Calculations on a neutral O vacancy (site 1 of 2) in Ga3AlO6 (R3) (40-atom cell) with GGA-PBEsol yield a calculated max. energy gap near E<sub>F</sub> of 2.462 eV and a calculated gap between the highest occupied and lowest unoccupied levels of 2.462 eV. When Al0.5Ga1.5O3 (alloy, monoclinic beta, C2/m) is measured, the band gap is 5.15 eV (film, XPS energy loss onset).
Calculations on a TaNbO<sub>5</sub>(010) slab (P2<sub>1</sub>/m) (thickness t = 9.6 Å) with GGA-PBE yield an electron affinity χ of 4.07 eV.
With PBE+D3, we obtain for an ε-Ag<sub>3</sub>Sn(100) slab (thickness t = 12.2 Å) (remark: doubtful: it includes the strain energy of another functional's geometry) a surface formation energy of 1.03 J/m².
Calculations on a neutral La vacancy defect (Vac<sub>La</sub>) in LaCuGa<sub>3</sub> (I4mm) (25-atom host supercell) with LDA yield an electronic density of states near the Fermi level (within about 0.4 eV) of 0.395 states/eV per atom.
With GGA-PBEsol, we obtain for a Ta dopant on a Nb site (Ta<sub>Nb</sub>) in NbSiC<sub>2</sub> (P6<sub>3</sub>mc) (sublattice concentration 1/8) (remark: doubtful: it includes the strain energy of another functional's geometry) a substitution energy E<sub>sub</sub> of -0.11 eV.
Calculations on the (11-20) surface of Hf5Zr (P-6m2) (7.9 Å film) with GGA-PBEsol (remark: doubtful) yield an electronic density of states near the Fermi level (within about 0.2 eV) of 0.822 states/eV per atom.
Calculations on a B-phase VO<sub>2</sub>(001) slab (thickness t = 18.5 Å) with GGA-PBE yield an electronic density of states near the Fermi level (within about 0.2 eV) of 0.431 states/eV per atom, a spin polarisation near the Fermi level of 99.13 % and a maximum spin magnetic moment on a single atom of 0.972 μ_B.
Calculations on the (100) surface of CoNi2Si6 (I4/mmm) (5.7 Å film) with r²SCAN yield a WF of 5.07 eV.
Calculations on Hf substituting for Ta in TaSiAs (P4/nmm) (1 in 8) with LDA yield an electronic density of states near the Fermi level (within about 0.4 eV) of 0.251 states/eV per atom.
Calculations on neutral interstitial Sn (Sn<sub>i</sub>) in CdZnSnO<sub>4</sub> (Pmma) (28-atom host supercell) with GGA-PBE yield a largest displacement of a host atom of 1.399 angstrom.
Calculations on a zinc-blende CdSe(110) slab (thickness t = 4.4 Å) with GGA-PBE yield a calculated direct band gap of 1.871 eV. In experiments on bulk CdSe (sphalerite, F-43m), the band gap is 1.7 eV (300 K, direct).
With r²SCAN+D3(BJ), we obtain for a Sb dopant on a Se site (Sb<sub>Se</sub>) (next to 3 Ga) in In<sub>3</sub>GaTe<sub>2</sub>Se<sub>2</sub> (P3m1) (sublattice concentration 1/8) (remark: doubtful: it includes the strain energy of another functional's geometry) a substitution energy E<sub>sub</sub> of 1.25 eV.